Calculated properties

orthorhombic Lu₇CsSe₁₁ (Cmce); r²SCAN0; calculated minimum direct energy gap 3.41 eV
trirutile nickel tantalate; r²SCAN0; calculated minimum direct energy gap 5.66 eV
monazite-type lead chromate, geometry optimized with r2SCAN; HISS; calculated minimum direct energy gap 3.30 eV; vs observed: band gap 2.3 eV
antifluorite sodium selenide (Fm-3m); r²SCANh; calculated minimum direct energy gap 3.18 eV
wurtzite zinc oxide (P6₃mc); BEEF-vdW; calculated minimum direct energy gap 0.89 eV; vs observed: band gap 3.3 eV (298 K)
orthorhombic ZrCuRbS₃ (Cmcm); HSE06; calculated minimum direct energy gap 1.54 eV; vs observed: band gap 1.44 eV (diffuse reflectance)
calcite-type iron borate (R-3c); revPBE; calculated minimum direct energy gap 0.90 eV
tetragonal AuCsI₃ perovskite, after r2SCAN+rVV10 structural relaxation; G0W0@HSE06; calculated minimum direct energy gap 0.96 eV; vs observed: optical gap 1.31 eV (distorted perovskite, optical reflectivity)
wolframite-type manganese tungstate; GGA-PBEsol; calculated minimum direct energy gap 1.14 eV
wurtzite BeO (P63mc), on the r2SCAN structure; HISS; calculated minimum direct energy gap 10.85 eV; vs observed: band gap 10.6 eV (wurtzite)
H3PO4 (P21/c); HSE06; calculated minimum direct energy gap 7.87 eV
LiBa4Ga5Se12 (P-421c), on the r2SCAN+rVV10 structure; G0W0@HSE06; calculated minimum direct energy gap 3.63 eV
rocksalt manganese(II) oxide; rev-vdW-DF2; calculated minimum direct energy gap 1.26 eV
monoclinic Pb₄B₂O₁₀S (P2₁/c), geometry optimized with r2SCAN; G0W0@PBE; calculated minimum direct energy gap 4.90 eV; vs observed: band gap 4.03 eV (monoclinic)
orthorhombic NaScSe₂O₆ (Pnma), geometry optimized with r2SCAN; HISS; calculated minimum direct energy gap 6.07 eV; vs observed: optical gap 5.5 eV (298 K, UV-vis diffuse reflectance)
weissbergite (TlSbS2) (P-1); vdW-DF2 (remark: it relaxed far from the starting structure); calculated minimum direct energy gap 1.38 eV; vs observed: smallest direct gap 1.69 eV (300 K, reflectivity)
Na2CdGe2S6 (Cc); B3LYP; calculated minimum direct energy gap 3.50 eV
rhombohedral CrF₃ (chromium(III) fluoride) (R-3c); GGA-PBEsol; calculated minimum direct energy gap 1.67 eV
NaB15 (Imma); HSE06; calculated minimum direct energy gap 0.48 eV
tetragonal KN3 (I4/mcm); BLYP; calculated minimum direct energy gap 4.07 eV
monoclinic In₂Li₂SiSe₆ (Cc), after r2SCAN+rVV10 structural relaxation; PBEsol-1/2; calculated minimum direct energy gap 2.67 eV; vs observed: band gap 2.54 eV (powder)
tetragonal ZnLa₂BaO₅ (I4/mcm); r²SCAN+D4; calculated minimum direct energy gap 3.89 eV
1T-vanadium(II) chloride; GGA-PBE; calculated minimum direct energy gap 1.54 eV
sulvanite-type copper niobium sulfide; B3LYP; calculated minimum direct energy gap 3.49 eV